monoclinic TiS3 [No. 11] / r²SCAN+D3(BJ) / density 3.253 g/cm³ / mean distance to the nearest neighbour 2.239 Å / lattice constant a 4.973 Å / lattice constant b 3.400 Å / lattice constant c 8.767 Å / β of the conventional cell 97.33 ° [experimental value: density = 3.22 g/cm³ (pycnometry), a = 4.968, b = 3.401, c = 8.81 Å (295 K, powder X-ray diffraction, on the paper's own axes)]
trigonal ScNb2AsS4 [No. 164] / PBE / density 4.556 g/cm³ / mean distance to the nearest neighbour 2.497 Å / lattice constant a 3.326 Å / lattice constant c 16.50 Å / mean distance from the Sc site to its 2 nearest neighbours 2.543 Å
hexagonal Cu3O2Se [No. 187] / PBEsol / density 6.255 g/cm³ / mean distance to the nearest neighbour 1.933 Å / lattice constant a 3.466 Å / lattice constant c 15.39 Å / mean distance from the O site to its first shell of neighbours 2.022 Å
Li [Im-3m] / PBEsol / density 0.573 g/cm³ / mean distance to the nearest neighbour 2.968 Å / lattice constant a 3.427 Å / shortest distance from Li to another atom 2.968 Å [experimental value: density = 0.534 g/cm³ (at STP), a = 3.51 Å]
tetragonal SnMgO2 [No. 99], at a pressure of 3 GPa / PBE+D3(BJ) / density 4.716 g/cm³ / mean distance to the nearest neighbour 2.045 Å / mean distance from the Mg site to its 4 nearest neighbours 1.992 Å
trigonal Zr2NbO6 [No. 164] / PBE / density 6.325 g/cm³ / mean distance to the nearest neighbour 2.177 Å / lattice constant a 3.582 Å / lattice constant c 8.775 Å / mean distance from the Nb site to its 8 nearest neighbours 2.169 Å
rhombohedral Ca2CdZn2O5 [No. 160] / PBE / density 4.318 g/cm³ / mean distance to the nearest neighbour 2.093 Å / lattice constant a 3.528 Å / lattice constant c 43.17 Å / mean distance from the Ca site to its 4 nearest neighbours 2.212 Å
B2 RuZr / PBE / density 9.135 g/cm³ / mean distance to the nearest neighbour 2.832 Å / lattice constant a 3.270 Å / mean distance from the Zr site to its 8 nearest neighbours 2.832 Å [experimental value: a = 3.253 Å (diffraction)]
B2 MgAg [No. 221] / PBEsol / density 6.207 g/cm³ / mean distance to the nearest neighbour 2.843 Å / lattice constant a 3.282 Å / mean distance from the Ag site to its 8 nearest neighbours 2.843 Å [experimental value: density = 6.042 g/cm³ (single crystal, 298 K), a = 3.302 Å (diffraction)]
hexagonal MoCoGe [No. 189] / PBEsol / density 9.588 g/cm³ / mean distance to the nearest neighbour 2.408 Å / lattice constant a 6.004 Å / lattice constant c 3.786 Å / mean distance from the Mo site to its 15 nearest neighbours 2.837 Å
trigonal HfTe2 [No. 164] / PBE+D3(BJ) / density 8.374 g/cm³ / mean distance to the nearest neighbour 2.872 Å / lattice constant a 3.889 Å / lattice constant c 6.567 Å / mean distance from the Te site to its 3 nearest neighbours 2.872 Å [experimental value: a = 3.95, c = 6.66 Å (hexagonal)]
trigonal AlSbNP [No. 156] / PBE+D3(BJ) / density 4.314 g/cm³ / mean distance to the nearest neighbour 2.210 Å / lattice constant a 3.304 Å / lattice constant c 7.886 Å / mean distance from the Al site to its 3 nearest neighbours 1.913 Å
zinc-blende AgCl, [110] axis strained uniaxially by +1% / PBE / density 4.290 g/cm³ / mean distance to the nearest neighbour 2.619 Å / shortest distance from Ag to its first shell of neighbours 2.619 Å / longest distance from Ag to its first shell of neighbours 2.624 Å / mean transverse strain -0.447 % [experimental value: unstrained AgCl (Fm-3m): density = 5.56 g/cm³ (single crystal, 293 K)]
trigonal TiV2MoN4 [No. 164], ordered P-3m1 structure with 18% unlike-atom pairs / PBEsol / density 6.979 g/cm³ / mean distance to the nearest neighbour 2.070 Å
rhombohedral ZnWO3 [No. 167] / PBE / density 8.993 g/cm³ / mean distance to the nearest neighbour 2.026 Å / lattice constant a 5.454 Å / lattice constant c 12.78 Å / mean distance from the W site to its 6 nearest neighbours 2.025 Å
trigonal Al2CS [No. 156] / PBEsol / density 2.650 g/cm³ / lattice constant c 6.026 Å
cubic double perovskite La2MnCoO6 [No. 225] / PBE / density 6.952 g/cm³ / mean distance to the nearest neighbour 2.078 Å / lattice constant a 7.753 Å / mean distance from the Co site to its 6 nearest neighbours 1.973 Å
trigonal BaSrHgP2 [No. 156] / PBEsol / density 5.726 g/cm³ / mean distance to the nearest neighbour 2.868 Å / lattice constant a 4.426 Å / lattice constant c 8.334 Å / mean distance from the P site to its first shell of neighbours 2.996 Å
BiAsTe [P3m1] / PBE+D3(BJ) / density 7.919 g/cm³ / mean distance to the nearest neighbour 2.899 Å / lattice constant a 4.191 Å / lattice constant c 17.02 Å / mean distance from the As site to its first shell of neighbours 2.874 Å
Mg2ZnS3 [P-3m1] / PBEsol / density 3.450 g/cm³ / mean distance to the nearest neighbour 2.552 Å / lattice constant a 3.628 Å / lattice constant c 8.872 Å / mean distance from the S site to its 6 nearest neighbours 2.564 Å
orthorhombic TiVN2 [No. 25] / r2SCAN / density 5.757 g/cm³ / mean distance to the nearest neighbour 2.082 Å / lattice constant a 2.663 Å / lattice constant b 2.817 Å / lattice constant c 4.877 Å / mean distance from the Ti site to its 6 nearest neighbours 2.117 Å
Pd [Fm-3m], -2% biaxial strain in the (001) plane / PBEsol / density 12.29 g/cm³ / mean distance to the nearest neighbour 2.685 Å / shortest distance from Pd to its first shell of neighbours 2.685 Å / longest distance from Pd to its first shell of neighbours 2.754 Å / strain normal to the (001) plane 2.949 % [experimental value: unstrained Pd (cubic, Fm-3m): density = 12 g/cm³ (293 K)]
trigonal ordered AlSe0.75S0.25 [No. 156] / PBE+D3(BJ) / density 3.291 g/cm³ / mean distance to the nearest neighbour 2.418 Å / lattice constant a 3.685 Å / lattice constant c 16.18 Å / mean distance from the Al site to its 4 nearest neighbours 2.454 Å
cubic Zn3Bi2 [No. 224] / PBEsol / density 7.577 g/cm³ / mean distance to the nearest neighbour 2.796 Å / lattice constant a 6.456 Å / mean distance from the Zn site to its 4 nearest neighbours 2.796 Å
trigonal ordered NbS1.5Te0.5 [No. 156] / r²SCAN+rVV10 / density 5.311 g/cm³ / mean distance to the nearest neighbour 2.528 Å / lattice constant a 3.422 Å / lattice constant c 12.63 Å / mean distance from the Nb site to its 6 nearest neighbours 2.559 Å
trigonal In2Al4N5Sb [No. 156] / rev-vdW-DF2 / density 5.052 g/cm³ / mean distance to the nearest neighbour 2.026 Å / lattice constant a 3.200 Å / lattice constant c 19.62 Å / mean distance from the Sb site to its first shell of neighbours 2.764 Å
hexagonal K3Sb / r2SCAN / density 2.307 g/cm³ / mean distance to the nearest neighbour 3.545 Å / lattice constant a 6.074 Å / lattice constant c 10.77 Å / mean distance from the K site to its first shell of neighbours 3.854 Å [experimental value: density = 2.35 g/cm³ (hexagonal, calculated from crystal structure), a = 6.03, c = 10.69 Å (α)]
Sb3Ga3N4As2 [P3m1] / PBEsol / density 5.836 g/cm³ / mean distance to the nearest neighbour 2.183 Å / lattice constant a 3.528 Å / lattice constant c 20.59 Å / mean distance from the Sb site to its first shell of neighbours 2.350 Å
tetragonal Fe2CoPd [No. 99] / PBEsol / density 9.527 g/cm³ / mean distance to the nearest neighbour 2.491 Å / lattice constant a 2.692 Å / lattice constant c 20.00 Å / mean distance from the Pd site to its 14 nearest neighbours 2.777 Å
rhombohedral PbLaTi2O6 [No. 155] / PBEsol / density 7.444 g/cm³ / mean distance to the nearest neighbour 2.082 Å / lattice constant a 5.556 Å / lattice constant c 13.46 Å / mean distance from the Ti site to its 6 nearest neighbours 1.975 Å
rhombohedral ordered Mg0.5Zn0.5ZrO3 [No. 146] / PBE / density 5.129 g/cm³ / mean distance to the nearest neighbour 2.041 Å / lattice constant a 5.341 Å / mean distance from the Zr site to its 6 nearest neighbours 2.124 Å
Ti2Se [P-3m1] / PBEsol / density 5.631 g/cm³ / mean distance to the nearest neighbour 2.570 Å / lattice constant a 3.278 Å / lattice constant c 5.536 Å / mean distance from the Se site to its 6 nearest neighbours 2.570 Å